{"compound": "wurtzite AlSb", "method": "PBE+D2", "calculated direct gap Eg,dir [eV]": 1.012, "experimental value": "AlSb (F-43m): smallest direct gap = 2.22 eV (300 K)"}
{"compound": "GeZrO4", "space_group": "P4/mmm", "method": "SevenNet-l3i5 (machine-learned potential)", "remark": "without LO-TO splitting", "maximum zone-center phonon frequency (no LO-TO splitting) [cm⁻¹]": 656, "experimental value": "GeZrO4 (I41/a): highest zone-centre phonon = 802 cm⁻¹ (powder, Raman spectroscopy)"}
{"compound": "CuSbBr4", "space_group": "P2/m", "method": "MACE-MPA-0+D3(BJ) (machine-learned potential)", "lowest zone-centre optic mode frequency (negative when imaginary) [cm⁻¹]": 28.38}
{"compound": "ordered Mg0.5Zn0.5O", "space_group": "P3m1", "system": "(0001) in-plane biaxial strain of +0.8%", "method": "HSE06+D4", "calculated bandgap energy [eV]": 3.1, "experimental value": "Mg0.5Zn0.5O (alloy): band gap = 4.5 eV (film)"}
{"compound": "ordered Sn0.5Ge0.5", "space_group": "I-4m2", "system": "+1% biaxial (110) strain at constant perpendicular cell length", "method": "DFT-LDA", "DOS within ~0.2 eV of EF [states/eV per atom]": 0.421, "average Fermi velocity [10⁵ m/s]": 12.74, "strain energy per atom [meV/atom]": 2.252, "average in-plane normal stress (+ tensile, − compressive) [GPa]": 1.529}
{"compound": "LaHg2", "space_group": "P6/mmm", "system": "-3% biaxial (0001) strain at constant perpendicular cell length", "method": "PET-OMat-S (machine-learned potential)", "remark": "without LO-TO splitting", "maximum zone-center phonon frequency (no LO-TO splitting) [cm⁻¹]": 130}
{"compound": "Ba2BiTaO6", "space_group": "R-3", "method": "DFT (PBEsol)", "volume per atom [A^3/atom]": 16}
{"compound": "AlPSe2Te2", "system": "two-dimensional structure, cell parameters taken from AlVSe2Te2", "method": "DFT (PBEsol)", "vacuum work function [eV]": 5.1}
{"compound": "ZrTiGe4O12", "space_group": "C2", "method": "MACE-MPA-0 (machine-learned potential)", "heat of formation [eV per atom]": -2.3}
{"compound": "InSbSeTe2", "system": "two-dimensional structure, biaxial strain ε∥ = +6%", "method": "DFT (PBE)", "calculated direct gap Eg,dir [eV]": 0.931}
{"compound": "Ge2ZrNbO6", "space_group": "Pmm2", "method": "r2SCAN meta-GGA", "volume per atom [A^3/atom]": 14}
{"compound": "BaSrZrTiO6", "space_group": "Pmm2", "system": "(001) in-plane biaxial strain of +3%", "method": "MACE-MPA-0 (machine-learned potential)", "strain energy per atom [meV/atom]": 21.11, "average in-plane normal stress (+ tensile, − compressive) [GPa]": 7.704}
{"compound": "Li2IrFeO4", "space_group": "R-3m", "method": "DFT (PBE)", "remark": "doubtful: the run may have ended in a false, metastable or unconverged electronic or spin state", "unit-cell parameter a [angstrom]": 3.015, "length of lattice vector c [angstrom]": 28.64, "crystal density [g cm⁻³]": 7.200, "mean NN distance [angstrom]": 2.074, "shortest Fe nearest-neighbour distance [angstrom]": 2.024, "longest Fe–neighbour distance in the first coordination sphere [angstrom]": 2.024}
{"compound": "SrCu2O3", "space_group": "Cmmm", "system": "-3.6% biaxial strain in the (010) plane, other dimensions held", "method": "r2SCAN meta-GGA", "mean NN distance [angstrom]": 2.004, "shortest Sr nearest-neighbour distance [angstrom]": 2.542, "longest Sr–neighbour distance in the first coordination sphere [angstrom]": 2.591}
{"compound": "RbKS3", "space_group": "Cmc21", "system": "uniaxial ε_[001] = +3%, ε⊥ = 0", "method": "HSE06@PBE", "calculated direct gap Eg,dir [eV]": 2.436}
{"compound": "LiBeAs", "space_group": "P63/mmc", "system": "cell parameters taken from LiBeSb", "method": "DFT (PBE)", "calculated bandgap energy [eV]": 1.5}